Q: What does PBE give for Sr<sub>2</sub>FePtO<sub>6</sub> (P4/mmm, tetragonal)?
A: The density of states within about 0.2 eV of the Fermi level is 0.481 states/eV per atom, the spin polarisation near the Fermi level is -31.18 % and the largest spin moment on one atom is 3.087 μB.

Task: estimate the r2SCAN result for fcc cobalt.
Answer: density of states within about 0.2 eV of the Fermi level 0.647 states/eV per atom, mean Fermi velocity 5.390 10⁵ m/s, spin polarisation near the Fermi level -60.78 % and largest spin moment on one atom 1.880 μB
In experiments on Co (cubic close-packed (fcc), nanocrystalline, Fm-3m), the ordered moment is 1.8 μB (film, 21.6 nm, for Co, 300 K, SQUID magnetometry).

Task: estimate the PBEsol result for SnSrFeBiO<sub>6</sub> (F-43m, cubic) (remark: not the ground state; doubtful).
Answer: density of states within about 0.2 eV of the Fermi level 0.218 states/eV per atom and spin polarisation near the Fermi level -81.58 %

Q: What does PBE give for Si<sub>4</sub>GeSn<sub>3</sub> (P2, monoclinic) ([001]–[010] shear strain: +2.25%)?
A: The density of states within about 0.2 eV of the Fermi level is 0.034 states/eV per atom.

Q: What does PBEsol give for Li<sub>2</sub>MgTl (Fm-3m, cubic)?
A: The density of states within about 0.2 eV of the Fermi level is 0.304 states/eV per atom and the mean Fermi velocity is 10.16 10⁵ m/s.

Q: What does LAK give for MgMoO<sub>3</sub> (Cmcm, orthorhombic)?
A: The density of states within about 0.2 eV of the Fermi level is 0.604 states/eV per atom.

Q: What does optB88-vdW give for Ca<sub>2</sub>MoFeSi<sub>2</sub> (P-4m2, tetragonal) (at 3 GPa)?
A: The density of states within about 0.2 eV of the Fermi level is 0.686 states/eV per atom, the spin polarisation near the Fermi level is 26.63 % and the largest spin moment on one atom is 2.024 μB.

Task: estimate the RPBE result for simple cubic antimony.
Answer: density of states within about 0.2 eV of the Fermi level 0.512 states/eV per atom and mean Fermi velocity 15.42 10⁵ m/s

Q: What does LDA give for Mn3GaN (Pm-3m) (+1% biaxial strain in the (001) plane)?
A: The density of states within about 0.2 eV of the Fermi level is 0.734 states/eV per atom, the spin polarisation near the Fermi level is -26.97 % and the largest spin moment on one atom is 1.009 μB.
In the lab, unstrained Mn3GaN (cubic, Pm-3m) shows an ordered moment of 2.34 μB (for Mn, 4.2 K).

Q: What does PBEsol give for KLaMoO4 (#107)?
A: The density of states within about 0.2 eV of the Fermi level is 0.342 states/eV per atom, the spin polarisation near the Fermi level is 26.07 % and the largest spin moment on one atom is 0.650 μB.

Task: estimate the PBEsol result for rutile VO2 (P42/mnm) (+0.5% biaxial strain in the (001) plane) (remark: doubtful).
Answer: density of states within about 0.2 eV of the Fermi level 0.784 states/eV per atom, energy relative to the unstrained cell 0.472 meV/atom and mean in-plane stress, positive in tension 2.166 GPa

Task: estimate the SCAN result for WC-type niobium mononitride.
Answer: density of states within about 0.2 eV of the Fermi level 0.087 states/eV per atom

Task: estimate the PBE result for BaHgPb (C2/m, monoclinic) ((001) plane strained biaxially by +1.5%).
Answer: density of states within about 0.2 eV of the Fermi level 0.287 states/eV per atom, energy relative to the unstrained cell 2.779 meV/atom and mean in-plane stress, positive in tension 0.822 GPa

Task: estimate the r2SCAN result for Ni<sub>6</sub>GaAl (P4/mmm, tetragonal) (at 4.5 GPa).
Answer: density of states within about 0.2 eV of the Fermi level 0.571 states/eV per atom, spin polarisation near the Fermi level -61.99 % and largest spin moment on one atom 0.331 μB

Q: What does PBE give for W2MoGe3Si3 (Cm) (+0.75% biaxial strain in the (001) plane)?
A: The density of states within about 0.2 eV of the Fermi level is 0.156 states/eV per atom, the energy relative to the unstrained cell is 2.149 meV/atom and the mean in-plane stress, positive in tension is 3.260 GPa.

Task: estimate the AM05 result for PdNi (P-6m2, hexagonal) ((10-10) plane strained biaxially by -1.5%).
Answer: density of states within about 0.2 eV of the Fermi level 1.883 states/eV per atom, mean Fermi velocity 2.054 10⁵ m/s, spin polarisation near the Fermi level -81.59 %, largest spin moment on one atom 0.808 μB, energy relative to the unstrained cell 5.329 meV/atom and mean in-plane stress, positive in tension -4.624 GPa